{"compound": "cubic AgBaLaTeO6", "space_group": "F-43m", "method": "DFT (PBE)", "softest optical mode frequency at q = 0 (negative if unstable) [1/cm]": -238.5}
{"compound": "hexagonal WNb3S8", "space_group": "P-6m2", "system": "+2% (0001) biaxial strain", "method": "PBE+D3(BJ)", "computed Eg [eV]": 0.0}
{"compound": "cubic BaZrO3", "space_group": "Pm-3m", "system": "started as P4mm", "method": "r2SCAN meta-GGA", "volume [Å^3/atom]": 15, "experimental value": "volume = 14.73 Å³/atom (diffraction)"}
{"compound": "rhombohedral Ag3Au3Sn2", "space_group": "R3m", "method": "SevenNet-l3i5 (machine-learned potential)", "remark": "without LO-TO splitting", "top zone-centre optical mode [1/cm]": 112}
{"compound": "tetragonal TiTaCo6", "space_group": "P4/mmm", "system": "under uniaxial strain of +1.2% in the [100] direction", "method": "EAM (force field)", "volume [Å^3/atom]": 13}
{"compound": "orthorhombic AlTaO4", "space_group": "Cmc2_1", "system": "+0.75% (001) biaxial strain", "method": "DFT (PBE)", "remark": "doubtful", "me* [m0]": 2.14}
{"compound": "Ga2Al5As7", "space_group": "C2", "system": "C2 order with 52% unlike pairs", "method": "MACE-MPA-0+D3(BJ) (machine-learned potential)", "volume [Å^3/atom]": 23}
{"compound": "hexagonal SnGe3", "space_group": "P6_3mc", "system": "under uniaxial strain of +3% in the [0001] direction", "method": "GFN1-xTB (tight binding)", "volume [Å^3/atom]": 26}
{"compound": "monoclinic GeSi5", "space_group": "Cm", "system": "+2.4% equibiaxial strain in (001), other strain components zero", "method": "Tersoff (force field)", "elastic strain energy [meV atom⁻¹]": 15.05, "mean in-plane stress (negative in compression) [GPa]": 4.263}
{"compound": "rhombohedral Li2TaNbO6", "space_group": "R3", "system": "under uniaxial strain of -3% in the [0001] direction", "method": "DFT (PBEsol)", "remark": "doubtful", "hole effective mass mh* harmonically averaged over directions [m0]": 2.708}
{"compound": "CrSBr", "system": "sheet", "method": "DFT-LDA", "maximum site-projected spin moment [Bohr magnetons]": 2.797}
{"compound": "orthorhombic Ba2CdAs2", "space_group": "Cmc2_1", "method": "revPBE", "remark": "doubtful: it includes the strain energy of another functional's geometry", "E_form [eV atom⁻¹]": -1.0}
{"compound": "cubic Mn3Ga", "space_group": "Pm-3n", "system": "[111] axis strained by +1%, remaining dimensions unchanged", "method": "DFT (PBEsol)", "average nearest-neighbor distance ⟨dNN⟩ [Å]": 2.313, "shortest Ga–X distance (X in the first shell) [Å]": 2.510, "longest Ga–X distance (X = first-shell neighbor) [Å]": 2.515}
{"compound": "hexagonal TaNbC2", "space_group": "P-6", "system": "under an applied pressure of 8 GPa", "method": "PET-MAD-S 1.6 (machine-learned potential)", "volume [Å^3/atom]": 12}
{"compound": "rhombohedral ZrTiC2", "space_group": "R-3m", "method": "r²SCAN+rVV10", "volume [Å^3/atom]": 12}
{"compound": "orthorhombic WRuO4", "space_group": "Cmmm", "system": "-2.25% (100) biaxial strain", "method": "r2SCAN meta-GGA", "volume [Å^3/atom]": 11}
{"compound": "hexagonal-diamond Ge", "system": "under an applied pressure of 4.5 GPa", "method": "AM05", "volume [Å^3/atom]": 22, "experimental value": "Ge (Fd-3m) at ambient pressure: volume = 22.63 Å³/atom (298 K, diffraction)"}
{"compound": "CSi3", "space_group": "R3m", "method": "DFT (PBEsol)", "theoretical density [g/cm³]": 2.798, "average nearest-neighbor distance ⟨dNN⟩ [Å]": 2.014, "a-axis length [Å]": 3.327, "c-axis lattice parameter [Å]": 17.88, "mean bond length between the C site and its 4 nearest neighbours [Å]": 1.974}
{"compound": "rhombohedral RhCo3Si4", "space_group": "R3", "method": "MACE-MPA-0 (machine-learned potential)", "E_form [eV atom⁻¹]": -0.6}
{"compound": "Cs3ZnCl5", "space_group": "I4/mcm", "system": "-1.5% uniaxial strain along [110]", "method": "DFT (PBE)", "me* [m0]": 0.43}
{"compound": "AuAlSn2O6", "space_group": "Pmm2", "system": "at 5 GPa", "method": "DFT (PBEsol)", "remark": "doubtful", "mean density of states in a window of roughly ±0.2 eV centred on EF [states/eV per atom]": 0.190}
{"compound": "β′-NbRu", "system": "under an applied pressure of 6 GPa", "method": "PET-OMat-S (machine-learned potential)", "softest optical mode frequency at q = 0 (negative if unstable) [1/cm]": 157.5}
{"compound": "cubic Re24Ni4Al", "space_group": "I-43m", "method": "DFT (PBE)", "maximum site-projected spin moment [Bohr magnetons]": 0.000}
{"compound": "InGaAl2N4", "space_group": "Pm", "method": "PBE0@PBE", "computed Eg [eV]": 3.2}